Simulation summary

We ran the study of a defect in DD-RSH-CAM (with r2SCAN+rVV10's lattice and size correction) on Cl at an interstitial site in SnO (#31) and found that its donor ionisation energy E_C − E_D calculated with DD-RSH-CAM is 1.15 eV, its E_A − E_VBM of the defect (DD-RSH-CAM) is 1.30 eV and its depth of the deepest CTL from the closest band edge (DD-RSH-CAM functional) is 1.15 eV.

We ran r2SCAN+rVV10 on TiGa15Bi8P8 (#5) (remark: the magnetic order is undecided) and found that its magnetization M is 0.03 μB/atom.

When double perovskite Ba2YbTaO6 is calculated with r²SCAN (remark: the magnetic order is undecided), the site magnetic moment (max.) is 0.94 μ_B, the magnetization is 0.08 T and the magnetic energy difference ΔE = E_other − E_FM (lowest-energy other order) is 0.0 meV per magnetic atom.

We ran r2SCAN+U on Ni5GeO4(BO3)2 (#62) and found that its volume is 9.2 Å3/atom.

When RhPtBe2 (#225) is calculated with r²SCAN, the ρ is 12.09 g/cm^3, the formation energy with respect to competing phases is -34 meV per atom, the crystal binding energy relative to isolated atoms is 5.48 eV per atom and the Fermi-level density of states is 0.20 per eV per atom.

We ran DD-r2SCANH with spin-orbit coupling on stannite CuZn2InSe4 and found that its theoretical energy gap is 1.46 eV.

We ran r2SCAN+rVV10 on Bi2SeS2 (#62) and found that its volume is 26.1 Å3/atom.

We ran r2SCAN+U on a (001)-oriented surface of α-V2O5 (#59) (on: anion) and found that its energy of adsorption E_ad of H bound to an anion is -0.64 eV.

We ran HSE06+D3 on MoOF3 (#44) and found that its site magnetic moment (max.) is 0.40 μ_B, its magnetization is 0.00 T and its magnetic energy difference ΔE = E_other − E_FM (lowest-energy other order) is -16 meV per magnetic atom.

When orthorhombic CaZrO3 (#62) is calculated with a hybrid's calculation of manganese's light (HSE06 ΔSCF on r2SCAN+U's structure, scaled to measurement), the Mn²⁺ photoluminescence (PL) energy is 1.888 eV.

We ran r2SCAN, against HSE06's band edges on Ti-site Rh in cubic Zn2Ti3O8 and found that its donor energy level below the bottom of the conduction band is 2.63 eV, its acceptor energy level E_A measured from the top of the valence band is 2.37 eV, its depth of the defect's deepest level from the nearer band edge is 2.04 eV, its photon energy ħω_max at the maximum of the defect emission band is 1.64 eV and its classical energy barrier to non-radiative capture at the defect is 0.92 eV.

We ran HSE06 on Gd2HgO4 (C2/m) and found that its theoretical energy gap is 3.71 eV.

When Gd3GaO6 (#36) is calculated with HSE06, the theoretical energy gap is 5.28 eV.

When SrLu2O4 (Cmcm) is calculated with TASK, the theoretical offset of the lowest direct gap above the band gap from the TASK meta-GGA is 0.11 eV.

When MgAl2S4 (#74) is calculated with a fit to the RPA's screening (on r2SCAN's bands), the range-separation parameter μ is 1.28 Å⁻¹.

We ran r²SCAN on CeAl2Ge2 (#164) and found that its ΔE_f is -0.51 eV per atom.